Calculated properties

B2 MoTa / r²SCAN / volume: 16.7 Å³/atom
SnGe [P63mc] / r²SCAN / volume: 28.6 Å³/atom
trigonal W₄S₅Se₃ [P3m1], -1% (0001) biaxial strain / PBE+D3(BJ) / volume: 17.9 Å³/atom
cubic Sn₄Ni₅Co₃Mo₄ [P4̄3m] / SevenNet-0 (machine-learned potential) / volume: 14.5 Å³/atom
bcc W / PBEsol / volume: 15.7 Å³/atom; vs observed: volume = 15.85 Å³/atom (298 K, diffraction)
hexagonal ZnTe [P6₃mc], relaxed from P63mc polymorph 2 / AM05 / volume: 28.1 Å³/atom; vs observed: ZnTe (F-43m): volume = 28.22 Å³/atom (diffraction)
cubic Ga₃O₄ [Fd3̄m] / MACE-MPA-0 (machine-learned potential) / volume: 11.3 Å³/atom
trigonal AlGaNAs [P3m1], -0.75% uniaxial deformation along [0001] / PBE / volume: 16.5 Å³/atom
cubic AlCsO₂ [Fd3̄m] / PET-OMAD-S (machine-learned potential) / volume: 16.7 Å³/atom; vs observed: volume = 16.60 Å³/atom (diffraction)
monoclinic CdCaSi₂O₆ [C2/c] / PBE+D3(BJ) / volume: 12.2 Å³/atom
orthorhombic AuPdCoFe [Pmmm] / PBEsol / volume: 13.5 Å³/atom
Ti4CoNi3Si4 [Pm] / MACE-MPA-0 (machine-learned potential) / volume: 13.2 Å³/atom
monoclinic Ti₃ZrSi₂Ge₂ [Pm], +1.6% (010) biaxial strain / PBE / volume: 16.7 Å³/atom
monoclinic TiHfMg₄O₈ [C2/m] / r²SCAN / volume: 11.2 Å³/atom
LaOI [P4/nmm] / PET-OMAD-S+D3(BJ) (machine-learned potential) / volume: 24.3 Å³/atom; vs observed: volume = 26.12 Å³/atom (diffraction)
orthorhombic Pt₂MoSi₃ [Pmc2₁] / PBEsol / volume: 14.5 Å³/atom; vs observed: volume = 14.57 Å³/atom (293 K, diffraction)